DFT results

NaTl-type LiCd
functional: PBEsol
cell volume per atom: 18 Å^3/atom

tetragonal ZrSiSe (P4/nmm)
functional: PBEsol
cell volume per atom: 18 Å^3/atom
experimental value: volume = 18.30 Å³/atom (diffraction)

MgTe (Fm-3m)
functional: PBEsol
cell volume per atom: 26 Å^3/atom
experimental value: MgTe (P63mc): volume = 32.42 Å³/atom (diffraction)

orthorhombic GaIn$_{3}$Sb$_{2}$As$_{2}$ (Pmm2)
functional: PBEsol
cell volume per atom: 30 Å^3/atom

spinel CdIn$_{2}$O$_{4}$ (Fd$\bar{3}$m)
functional: r2SCAN
cell volume per atom: 14 Å^3/atom
experimental value: volume = 13.75 Å³/atom (diffraction)

rhombohedral Sr$_{2}$N (R$\bar{3}$m)
functional: PET-OMat-S (machine-learned potential)
cell volume per atom: 30 Å^3/atom

RbKTiCl6 (F-43m)
functional: r2SCAN
cell volume per atom: 27 Å^3/atom

trigonal GeSi$_{3}$ (P3m1)
functional: MACE-MPA-0 (machine-learned potential)
cell volume per atom: 21 Å^3/atom

half-Heusler MgNiBi
functional: PET-OMat-S (machine-learned potential)
cell volume per atom: 20 Å^3/atom

SrBiSbO6 (P312)
functional: PBEsol
cell volume per atom: 15 Å^3/atom

wurtzite ZnS (P63mc)
functional: PBEsol
cell volume per atom: 19 Å^3/atom
experimental value: volume = 19.81 Å³/atom (diffraction)

InGaSe2 (P-3m1)
functional: PBE+D3(BJ)
cell volume per atom: 27 Å^3/atom

monoclinic W$_{3}$Ge$_{2}$Si$_{4}$ (C2/m)
functional: LDA
cell volume per atom: 14 Å^3/atom

β-BaZn2As2 (I4/mmm)
functional: PBEsol
cell volume per atom: 22 Å^3/atom
experimental value: BaZn2As2 (Pnma): volume = 23.19 Å³/atom (diffraction)

monoclinic AlGa$_{4}$P$_{4}$Sb (Cm)
functional: PBE
cell volume per atom: 22 Å^3/atom

monoclinic Cs$_{2}$NaLiH$_{4}$O$_{4}$ (Cm)
functional: PBE
cell volume per atom: 18 Å^3/atom

Gd2O3 (R-3c)
functional: rigid-ion Morse (force field)
cell volume per atom: 15 Å^3/atom
experimental value: Gd2O3 (Ia-3): volume = 15.80 Å³/atom (293 K, diffraction)

monoclinic InScAl$_{2}$O$_{6}$ (P2$_{1}$/c)
functional: PBEsol
cell volume per atom: 11 Å^3/atom

trigonal CdMgZn$_{4}$Se$_{6}$ (P3m1)
functional: LDA
cell volume per atom: 23 Å^3/atom

B1 LiCl
functional: r2SCAN
cell volume per atom: 17 Å^3/atom
experimental value: volume = 17.00 Å³/atom (diffraction)

monoclinic Pb$_{6}$S$_{5}$Se (C2/m)
functional: PET-OMat-S (machine-learned potential)
cell volume per atom: 28 Å^3/atom

trigonal Ga$_{2}$SeS (P3m1)
functional: PBE+D3(BJ)
cell volume per atom: 23 Å^3/atom

KMg4AsO3 (P-6m2)
functional: WC
cell volume per atom: 18 Å^3/atom

trigonal YScInN$_{3}$ (P3m1)
functional: PBE
cell volume per atom: 13 Å^3/atom